Compound	Symmetry	measured	Theory	Result
BaGe<sub>4</sub>	I4/mmm	-	r²SCAN, for the best-conducting or the mean polarisation	energy ħω_pl of the lowest plasma resonance (highest-conductivity or mean polarisation) 12.38 eV
MgAl<sub>2</sub>S<sub>4</sub>	I-42m	MgAl2S4 (Pnma): volume = 19.10 Å³/atom (diffraction)	PBEsol, at 300 K with vibrations	atomic volume at 300 K with phonon contributions (PBEsol) 21.66 Å³/atom
Lu2Ni2I	P63/mmc	-	r²SCAN+rVV10	V/N 21.7 Å³/atom
ThSi	Pnma	volume = 24.08 Å³/atom (diffraction)	PBEsol, at 300 K with vibrations	atomic volume at 300 K with phonon contributions (PBEsol) 23.73 Å³/atom